At the HSE06+D3(BJ) level, Sc4O4IBr3 in Cm (remark: doubtful: the cell and its end members may not have kept one structure) shows an energy of mixing from ScOI and ScOBr in the C2/m structure of 10.42 meV/atom.
According to DD-PBE0, CaGaTaO5 in C2/c, #15 has a computed band gap of 6.15 eV.
At the HSE12+SOC level, CaRuCoAs2 in I-4m2, #119 (remark: doubtful: it relaxed to a cell whose proportions differ from the given one's by over 8%) shows a computed band gap of 0.00 eV.
At the SevenNet-0 (machine-learned potential) level, Y2H2O2SeS in Pm shows a bulk modulus of 53 GPa.
According to GW (G₀W₀@r²SCAN), ZnCd5Te6 in P31m has a computed band gap of 1.76 eV.
According to DFT (PBEsol), rhombohedral perovskite potassium metaniobate (ε_biax = +1.6% in the (11-20) plane) (remark: without LO-TO splitting) has a highest zone-center phonon of 582 cm-1. Experiment gives unstrained KNbO3 (R3m) a highest zone-centre phonon of 600 cm⁻¹ (A1(TO) frequency).
At the MACE-MPA-0 (machine-learned potential) level, BaCaPdCd in R3m shows a formation energy of -0.41 eV/atom.
At the DFT (r2SCAN) level, Ba2GaAl in R3m, #160 (ε_biax = +3% in the (0001) plane) shows a lattice constant a of 4.631 Å, a lattice constant c of 27.70 Å, a density of 3.596 g/cm³, a mean distance to the nearest neighbour of 3.127 Å, a shortest distance from Al to its first shell of neighbours of 2.674 Å and a longest distance from Al to its first shell of neighbours of 2.674 Å.
At the DFT (r2SCAN) level, Ag2TlBiCl6 in R3 (+3% biaxial strain in the (0001) plane) shows a volume of 28.7 Å³/atom.
At the HISS level, CdIr2Sn2 in P-3m1, #164 (ε_biax = +1% in the (0001) plane) shows a volume of 19.2 Å³/atom.
At the PET-MAD-S 1.6+D3(BJ) (machine-learned potential) level, aluminium antimonide (AlSb) in P42/mnm, #136 (-0.5% [110] uniaxial strain) shows a mean lattice thermal conductivity at 300 K of 15.84 W/(m K), a lattice thermal conductivity across the c axis at 300 K of 13.54 W/(m K), a lattice thermal conductivity along the c axis at 300 K of 20.44 W/(m K) and a mean lattice thermal conductivity at 300 K with a single isotope of each element of 16.09 W/(m K). Measurements on unstrained AlSb (F-43m) find a thermal conductivity of 0.59 W/(cm K) (298 K). Measurements on unstrained AlSb (cubic, F-43m) find a thermal conductivity of 0.57 W/(cm K) (300 K). Measurements on unstrained AlSb (sphalerite, F-43m) find a thermal conductivity of 60 W/(m K) (300 K).
According to BLYP+D4, Be2Mg2STe3 in Pmm2 has a static dielectric constant of 9.8.
According to PET-OMAD-S (machine-learned potential), Sr6SnO8 in Fm-3m has a shear modulus (Hill average) of 51.80 GPa, a Young's modulus (Hill average) of 130.2 GPa, an elastic constant C11 of 166.8 GPa, an elastic constant C12 of 50.26 GPa, an elastic constant C44 of 47.89 GPa and a Poisson's ratio (Hill average) of 0.257.
At the hybrid DFT (HSE06) level, Hf2V2N3 in Imm2, #44 (remark: doubtful: it includes the strain energy of another functional's geometry) shows a formation energy of -1.19 eV/atom.
At the DFT (r2SCAN) level, InGaB2N4 in R3m, #160 (remark: doubtful) shows a mean electronic relative permittivity of 6.192 and a long-wavelength refractive index (mean over directions) of 2.488.
According to MACE-MPA-0 (machine-learned potential), VCoSb in F-43m, #216 (at 2.5 GPa) (remark: without LO-TO splitting) has a highest zone-center phonon of 223 cm-1.